Within DFT-r2SCAN, Zr3Pt2NiGe3 (P3m1) (+0.5% biaxial strain in the (11-20) plane) is found to have a hole mass (harmonic mean over directions) of 0.480 m_e, an energy relative to the unstrained cell of 0.777 meV/atom and a mean in-plane stress, positive in tension of 1.320 GPa.
Within SevenNet-l3i5 (machine-learned potential), La4NbSSe2 (Fmmm) is found to have a volume of 27.6 Å³/atom.
Within DFT-HSE06, reidite (zirconium silicate) (I41/a) (+0.75% biaxial strain in the (110) plane) is found to have a volume of 9.9 Å³/atom. In experiments on unstrained ZrSiO4 (I41/a), the volume is 10.09 Å³/atom (diffraction).
Within TM, Au2Ti (I4/mmm) (+1.2% shear strain between [100] and [001]) is found to have a net magnetic moment of 0.13 μB/atom.
Within r²SCAN+D3(BJ), C2HgN2Se2 (C2/m) is found to have a formation energy of 0.34 eV/atom.
Within DFT-HSE06, Ca2N2Ni (I4/mmm) (+2.4% shear strain between [001] and [110]) is found to have a net magnetic moment of 0.00 μB/atom.
Within DFT-PBEsol, OScSi (R-3m) is found to have a formation energy of -2.15 eV/atom.
Within SCAN, Co3GeMn2 (P-3m1) is found to have a density of states within about 0.2 eV of the Fermi level of 0.385 states/eV per atom, a spin polarisation near the Fermi level of 72.37 % and a largest spin moment on one atom of 3.147 μB.
AgIrCu2Al2 (Fmm2) was studied in DFT-PBEsol, where its lowest optical phonon at the zone centre (negative if imaginary) equals -56.06 cm⁻¹.
Ni5Cu3 (Cmmm) was studied in DFT-r2SCAN, where its net magnetic moment equals 0.35 μB/atom.
O6Pb2RuTa (P4/mmm) was studied in TM, where its calculated band gap equals 0.00 eV.
CdTe2Zn (Pmm2) was studied in vdW-DF-C09 (remark: doubtful: it includes the strain energy of another functional's geometry), where its energy relative to the I-42d order equals 6.952 meV/atom.
Within DD-RSH-CAM, Br5ClHfRb2 (I4mm) is found to have a calculated band gap of 5.94 eV.
Within DSH, BaN2Zr (P4/nmm) (+3% uniaxial strain along [001]) is found to have a calculated smallest direct gap of 2.463 eV. In the lab, unstrained BaN2Zr (P4/nmm) shows a smallest direct gap of 1.99 eV (298 K, diffuse reflectance).
Within SCAN+rVV10, NbSe4Y (I41/a) (at 2 GPa) is found to have a calculated band gap of 0.65 eV.
Pb5Se6Zn (C2/m) was studied in DFT-r2SCAN, where its lattice constant a equals 18.73 Å, its lattice constant b equals 4.341 Å, its lattice constant c equals 8.640 Å, its density equals 7.733 g/cm³, its mean distance to the nearest neighbour equals 2.818 Å and its β of the conventional cell equals 105.7 °.
C5N4 (R3c) (+1% biaxial strain in the (11-20) plane) was studied in HSE12, where its calculated band gap equals 8.16 eV.
Within DFT-r2SCAN, Ir7Ti (Fm-3m) is found to have a bulk modulus of 350 GPa.
P3SbSn2Zn2 (C2) was studied in MACE-MPA-0 (machine-learned potential), where its volume equals 25.3 Å³/atom.
tetragonal perovskite potassium niobate (-2% biaxial strain in the (110) plane) was studied in DFT-r2SCAN, where its mean electron effective mass equals 0.42 m_e.
Within DFT-PBEsol, CoFe2Ni2Pt3 (R3m) is found to have a density of states within about 0.2 eV of the Fermi level of 1.009 states/eV per atom, a spin polarisation near the Fermi level of -54.02 % and a largest spin moment on one atom of 2.824 μB.
C50H56F4N4S2 (P-1) was studied in PBEsol+D3(BJ) (remark: doubtful), where its hole mass (harmonic mean over directions) equals 4.572 m_e.
Hf3Ga2 (P4/mbm) (+3% biaxial strain in the (001) plane) was studied in mBEEF, where its calculated band gap equals 0.00 eV.
Within r²SCAN+rVV10, Se4SnTa (C2/m) is found to have a density of states within about 0.2 eV of the Fermi level of 0.386 states/eV per atom.
Within DFT-PBEsol, CSiW3 (Cmcm) (remark: without LO-TO splitting) is found to have a highest zone-center phonon frequency of 804 cm-1.
MgZrCo2 (Fm-3m) was studied in rSCAN, where its density of states within about 0.2 eV of the Fermi level equals 0.296 states/eV per atom and its mean Fermi velocity equals 3.255 10⁵ m/s.
Within DFT-r2SCAN, HgZn4SeTe4 (Cm) is found to have a mean electron effective mass of 0.09 m_e.
Ag2AlTi3 (P4/mmm) was studied in TM (remark: doubtful: it includes the strain energy of another functional's geometry), where its formation energy equals -0.09 eV/atom.
Within PET-MAD-S 1.6 (machine-learned potential), Cd6S2Se3Te (Pm) is found to have a volume of 28.6 Å³/atom.
Within SevenNet-l3i5 (machine-learned potential), CGa2GeHf4 (P-3m1) is found to have a formation energy of -0.59 eV/atom.
Within DFT-r2SCAN, CdGeNSr2 (P21/m) (-3% biaxial strain in the (001) plane) is found to have a volume of 24.0 Å³/atom.
C12H10Cl2HgN2O4 (P-1) (at 1 GPa) was studied in r²SCAN+D3(BJ)-ATM, where its volume equals 10.5 Å³/atom. In experiments on C12H10Cl2HgN2O4 (P-1) at ambient pressure, the volume is 11.63 Å³/atom (298 K, diffraction).